Calculated properties

At the MACE-MPA-0 (machine-learned potential) level, ordered Ta0.5Nb0.5P (Pmm2) shows a bulk modulus B0 of 190 GPa.
At the rev-vdW-DF2 level, Pb3Si3C4Ge2 (P3m1) (uniaxial strain ε = -2% along [1-100]) shows a volume per atom of 17.6 Å³/atom.
According to HSE06@PBE, a sheet of W2Se3Te (+3% uniaxial strain in its plane, at right angles to a shortest lattice vector, other dimensions held) (remark: doubtful) has an IP of 5.35 eV.
At the HSE06@PBE level, Sn3GeO4 (P21) (-3% biaxial strain in the (010) plane, other dimensions held) shows a calculated E_gap of 2.08 eV.
According to MACE-MPA-0 (machine-learned potential), BaCaNb2O6 (Pmm2) has a formation energy per atom of -2.86 eV/atom.
According to r²SCAN, TaWN2 (Pmm2) (Pmm2 ordering, 17% unlike pairs) (remark: doubtful: it includes the strain energy of another functional's geometry) has a relative energy taking the Pmm2 atomic ordering with 33% unlike-species pairs as zero of 2.120 meV/atom.
According to PBE+D4, SrCu2O2 (I4_1/amd) (+2% (110) biaxial strain, out-of-plane dimension fixed) has an E(ε) − E(0) of 7.452 meV/atom and an average in-plane stress (tensile positive) of 3.785 GPa.
According to PBEsol, hcp Pd has a volume per atom of 14.6 Å³/atom. When Pd (Fm-3m) is measured, the volume is 14.71 Å³/atom (diffraction).
At the PBE level, Nb2V2CN3 (Cm) (uniaxial strain ε = -2% along [001]) shows a largest Nb–ligand distance in the first coordination shell of 2.243 angstrom and an average strain perpendicular to the loading direction of 0.594 %.
At the LDA level, wurtzite GaSb (P63mc) shows an elastic stiffness coefficient c44 of 26.69 GPa, a Poisson's ratio (Voigt–Reuss–Hill average) of 0.250, a hardness (Vickers, empirical estimate) of 5.060 GPa, a longitudinal acoustic velocity (polycrystalline average) of 4.189 km/s, a vt (polycrystal) of 2.419 km/s and an elastic-constant Debye temperature TD of 264.0 K. When GaSb (F-43m) is measured, the Poisson's ratio is 0.248 (isotropic average of measured elastic constants), the Knoop hardness is 450 kgf/mm² (300 K), the longitudinal speed of sound is 4.3 km/s and the transverse speed of sound is 2.52 km/s. When GaSb (zincblende, F-43m) is measured, the Debye temperature is 266 K (300 K).
According to rigid-ion Morse (force field), MgZn3O4 (Cm) (+2.4% biaxial strain in the (100) plane, other dimensions held) (remark: without LO-TO splitting) has a maximum zone-center phonon frequency (no LO-TO splitting) of 608 1/cm.
At the PBE level, Co2AgInAs7 (P2_1/m) shows a total magnetic moment per atom of 0.00 μB/atom.
According to non-SCC DFTB (tight binding), SiO2 (Ima2) (-3.6% (001) biaxial strain, out-of-plane dimension fixed) has an E(ε) − E(0) of 17.15 meV/atom and an average in-plane stress (tensile positive) of -4.506 GPa.
At the PBEsol level, Ag2MnSn (Fm-3m) (on the lattice of Ni2MnSn) shows a DOS within ~0.2 eV of EF of 0.433 states/eV per atom, a ⟨vF⟩ of 5.812 10⁵ m/s, a spin polarization near the Fermi level of -38.74 % and a maximum local spin moment of 3.249 μB.
According to PBE, Ba2LaRuO6 (C2/m) (under 5 GPa) has a volume per atom of 15.4 Å³/atom. In experiments on Ba2LaRuO6 (P-1) at ambient pressure, the volume is 15.59 Å³/atom (diffraction).
According to SevenNet-l3i5 (machine-learned potential), Mg5ZnO6 (P2/m) (uniaxial strain ε = -2.4% along [001]) has an E(ε) − E(0) of 4.496 meV/atom and a longitudinal stress in uniaxial tension (+) or compression (−) of -6.143 GPa.